Computed values

PET-OMAD-S (machine-learned potential) predicts that tetragonal HgZnSiTe4 (I-4, no. 82) has an incompressibility of 28 GPa.
SevenNet-l3i5 (machine-learned potential) gives monoclinic NbMoSe2Te2 (P2/m, no. 10) a mean atomic volume of 26.5 A^3/atom.
PET-MAD-S 1.6 (machine-learned potential) gives Sc5Al2N7 (R-3m) a ΔE_f of -1.96 eV per atom.
PET-OMat-S (machine-learned potential) gives rhombohedral GeC4 (R3m, no. 160) a ΔE_f of 0.77 eV per atom.
PBE gives monoclinic VP2O7 (P2_1, no. 4) (+1.2% equibiaxial strain in (100)) a lattice parameter a of 4.826 Å, a unit-cell edge length b of 8.208 Å, a c of 6.967 Å, a theoretical density of 2.796 g cm⁻³, an average nearest-neighbor distance of 1.576 Å and a shortest bond length from P to its first coordination sphere of 1.520 Å. When VP2O7 (P21) is measured, a = 4.772, b = 7.871, c = 6.862 Å (powder, diffraction, on the paper's own axes).
PBEsol gives monoclinic KH2PO3S (Cm, no. 8) a lattice parameter a of 6.490 Å, a unit-cell edge length b of 6.254 Å, a c of 5.907 Å, a theoretical density of 2.233 g cm⁻³, an average nearest-neighbor distance of 1.503 Å and a β angle of the conventional unit cell of 109.3 deg. When it is measured, a = 6.549, b = 6.317, c = 5.894 Å (293 K, X-ray diffraction, on the paper's own axes).
PBEsol gives monoclinic Al2S3 (Cc, no. 9) (remark: without LO-TO splitting) a highest Γ-point phonon frequency of 497 1/cm.
MACE-MPA-0 (machine-learned potential) gives monoclinic YTaO4 (P2_1, no. 4) (remark: without LO-TO splitting) a highest Γ-point phonon frequency of 761 1/cm. Experimentally, YTaO4 (M fergusonite (monoclinic)) has a highest zone-centre phonon of 825 cm⁻¹ (Raman-active modes only, Raman spectroscopy).
PBEsol gives cubic Ga4SbAs3 (P-43m, no. 215) a theoretical density of 5.372 g cm⁻³, an average nearest-neighbor distance of 2.491 Å, a lattice parameter a of 5.782 Å and a ⟨d⟩ from the Ga site to its 4 NNs of 2.505 Å.
EAM (force field) gives orthorhombic FeNi2 (Cmcm, no. 63) an incompressibility of 253 GPa.
HSE06@PBE gives hexagonal Sn3N4 (P6_3/m, no. 176) (at 20 GPa) a computed minimum vertical band gap of 2.016 eV. As measured, Sn3N4 (γ, spinel, Fd-3m) at ambient pressure has a band gap of 1.55 eV.
PBE gives a sheet of CuCl2 (ε_biax = +1% in plane) a VBM depth below vacuum of 6.64 eV.
PET-OMat-S (machine-learned potential) predicts that antifluorite Na2Se (Fm-3m) has a mean atomic volume of 26.8 A^3/atom. When it is measured, the volume is 26.31 Å³/atom (diffraction).
MACE-MPA-0+D3(BJ) (machine-learned potential) predicts that Sr3HfTi2O9 (P4/mmm) has a ΔE_f of -3.45 eV per atom.
HSE06@PBE predicts that monoclinic SnSi5C6 (Cm, no. 8) (uniaxial strain ∥ [001]: +0.75%) has a computed electronic band gap of 2.79 eV.
rev-vdW-DF2 gives tetragonal PbSnO2 (P4mm, no. 99) (uniaxial strain ∥ [110]: +1.5%) a lattice parameter a of 3.950 Å, a c of 4.894 Å, a theoretical density of 7.783 g cm⁻³, an average nearest-neighbor distance of 2.266 Å, a shortest bond length from Sn to its first coordination sphere of 2.233 Å and a distance from tin to the furthest atom in its first coordination sphere of 2.233 Å.
PBEsol gives orthorhombic Zr3HfO8 (Pmm2, no. 25) (uniaxial strain ∥ [100]: -0.75%) a distance from hafnium to the furthest atom in its first coordination sphere of 2.065 Å and a mean ε_trans of 0.257 %.
PBEsol gives orthorhombic Ni2GeSi (Pmm2, no. 25) (+2% (001) biaxial strain, out-of-plane dimension fixed) an electronic DOS in a window of about ±0.2 eV centered on the Fermi energy of 0.325 states/eV per atom, a mean carrier speed at the Fermi energy of 5.672 10⁵ m/s and an average in-plane stress (tensile positive) of 6.524 GPa.
PBEsol predicts that monoclinic AuTlMn3O8 (Cm, no. 8) has a magnetization M of 0.64 Bohr magnetons per atom.
r2SCAN+rVV10 gives orthorhombic AgAlTe2 (Amm2, no. 38) an electronic DOS in a window of about ±0.2 eV centered on the Fermi energy of 0.220 states/eV per atom and a mean carrier speed at the Fermi energy of 9.462 10⁵ m/s.
TPSS predicts that cubic Fe3PdN (Pm-3m, no. 221) (+1.5% equibiaxial strain in (001)) has a magnetization M of 1.64 Bohr magnetons per atom.
MS2 predicts that PbSe (I4/mmm) (remark: doubtful) has a harmonic mean of the directional hole effective masses of 0.116 m0. When PbSe (Fm-3m) is measured, the hole mass is 0.34 m_e (300 K).
PBEsol predicts that In2O (Pn-3m) has a lowest Γ-point phonon frequency excluding acoustic modes (imaginary reported as negative) of -92.93 1/cm.
PBE gives tetragonal SnSiGe2 (I-42d, no. 122) (remark: without LO-TO splitting) a highest Γ-point phonon frequency of 375 1/cm.